DFT results

Formula & Symmetry & Case & experimental value & Functional & Remark & Result \\
\hline
pekovite (B$_{2}$O$_{8}$Si$_{2}$Sr) & - & temperature: 300 & - & Boltzmann equation in PET-MAD, on a structure that the potential relaxed and DFT didn't & - & lattice thermal conductivity in its best direction at 300 K by the Boltzmann equation in a learned potential 5.55 W/(m K); lattice thermal conductivity in its worst direction at 300 K by the Boltzmann equation in a learned potential 3.49 W/(m K); ratio of the best direction's lattice thermal conductivity to the worst's at 300 K by the Boltzmann equation in a learned potential 1.59; mean width of the phonons, as a share of their frequency, at 300 K by the Boltzmann equation in a learned potential 1.35 %; share of the lattice thermal conductivity that is tunnelling between modes at 300 K by the Boltzmann equation in a learned potential 12.52 %; share of the heat-carrying phonons' scattering that is by four-phonon collisions at 300 K by the Boltzmann equation in a learned potential 10.1 % \\
HgMgSe$_{2}$ & I$\bar{4}$2d, no. 122 & - & - & r2SCAN & - & electronic permittivity by r2SCAN 6.49 \\
thortveitite (O$_{7}$Sc$_{2}$Si$_{2}$) & - & temperature: 300 & thermal conductivity 9.3 W/(m K) (polycrystal, 295 K, steady-state thermoreflectance) & HSE06 & - & lattice thermal conductivity along c at 300 K by the Boltzmann equation in HSE06 11.64 W/(m K) \\
La10Sn4O3 & I4/mmm & wavelength: 555, thickness: 200 & - & PBEsol, from the optical spectrum & - & plasma energy of the free electrons 3.22 eV \\
HfZr3C4 & Pm-3m & - & - & r2SCAN & - & energy of formation -1.02 eV per atom \\
Ba3Ru2O7 & I4/mmm & double counting: following, kelvin: 600 & - & r2SCAN+DMFT at 600 K, paramagnetic & - & paramagnet's gap by DMFT 0.0 eV \\
In$_{4}$S$_{3}$Sb & I4/mmm, no. 139 & - & - & linear response in PBEsol & - & electron-phonon coupling λ 0.94 \\
Gd$_{2}$O$_{12}$W$_{3}$ & Pbcn, no. 60 & - & - & r2SCAN+U & - & lowest optical vibration at Γ 27 cm⁻¹ \\
B$_{4}$Ta$_{2}$Zr & Immm, no. 71 & - & - & r2SCAN & - & net moment 0.00 μB per atom \\
Ge$_{2}$Y & Cmmm, no. 65 & - & - & r2SCAN, for the best-conducting or the mean polarisation & above a zero of ε1 at 1.28 eV that is too damped to count & energy of the lowest plasmon for the best-conducting or the mean polarisation 15.88 eV \\
LaNiSi$_{2}$ & Cmcm, no. 63 & (100) surface, spin-unpolarized & - & r2SCAN & - & surface energy 1.47 J/m² \\
Ba$_{2}$MgS$_{3}$ & Pnma, no. 62 & - & - & r2SCAN+rVV10 & - & lattice thermal conductivity along a at 300 K by the Boltzmann equation in r2SCAN 2.22 W/(m K); lattice thermal conductivity along b at 300 K by the Boltzmann equation in r2SCAN 3.27 W/(m K); lattice thermal conductivity along c at 300 K by the Boltzmann equation in r2SCAN 1.77 W/(m K); free path beyond which half of the heat is carried at 300 K by the Boltzmann equation in r2SCAN 40.1 nm; mean lattice thermal conductivity with one isotope of each element at 300 K by the Boltzmann equation in r2SCAN 2.45 W/(m K); share of the heat-carrying phonons' scattering that is by four-phonon collisions at 300 K by the Boltzmann equation in r2SCAN 4.7 % \\
Cs2Li3GaO4 & Ibam & - & - & r2SCAN & - & shear modulus 28 GPa; Young's modulus 71 GPa \\
NdInO3 & Pnma & - & - & a thermal average over PBEsol's bands (fitted to HSE06's) & - & electrons' conductivity mass on HSE06's bands 0.397 mₑ \\
GaPSZn & R3m, no. 160 & - & - & HSE06 & - & energy of formation -0.72 eV per atom \\
B$_{2}$FeW$_{2}$ & Immm, no. 71 & (013) surface & - & r2SCAN & - & surface energy 3.42 J/m² \\
GeNbPt & Pnma, no. 62 & - & - & r2SCAN & - & volume 16.0 Å³ per atom \\
Cd4TeS3 & Pmn21 & - & - & derived from AMSET without the carriers' screening of phonons (r2SCAN's bands fitted to HSE06's, with spin-orbit coupling), and from the phonons' Boltzmann equation (r2SCAN+rVV10) & - & peak figure of merit with holes at 600 K for the lattice scaled from 300 K 0.154 \\
HO$_{3}$Sb & P2$_{1}$/c, no. 14 & temperature: 300 & - & HSE06 & - & lattice thermal conductivity in its best direction at 300 K by the Boltzmann equation in HSE06 13.00 W/(m K); mean lattice thermal conductivity with one isotope of each element at 300 K by the Boltzmann equation in HSE06 11.92 W/(m K); share of the heat-carrying phonons' scattering that is by four-phonon collisions at 300 K by the Boltzmann equation in HSE06 10.8 %; free path beyond which half of the heat is carried at 300 K by the Boltzmann equation in HSE06 61.5 nm; lattice thermal conductivity along a at 300 K by the Boltzmann equation in HSE06 12.23 W/(m K); lattice thermal conductivity along b at 300 K by the Boltzmann equation in HSE06 12.64 W/(m K) \\
C$_{6}$Ta$_{5}$Ti & C2/m, no. 12 & (10$\bar{1}$) surface & - & r2SCAN & - & work function 3.53 eV \\
O$_{3}$Sb$_{4}$Sr$_{10}$ & I4/mmm, no. 139 & - & - & r2SCAN+rVV10 & - & net moment 0.00 μB per atom \\
Si2Te & Cmcm & - & - & HSE06, intrinsic part, bands filled at 300 K & - & spin Hall conductivity in HSE06 -2 ħ/e S/cm; spin Hall conductivity in HSE06 with the spin along its own flow 2 ħ/e S/cm \\
BaMn2P2 & I4/mmm & (001) surface & - & r2SCAN & - & surface energy 0.70 J/m² \\
Y5Ge2O12 & C2/m & - & - & r2SCAN & - & density 5.38 g/cm³; energy above competing phases 36 meV/atom; cohesive energy 6.44 eV/atom; states at Fermi level 0.44 per eV per atom \\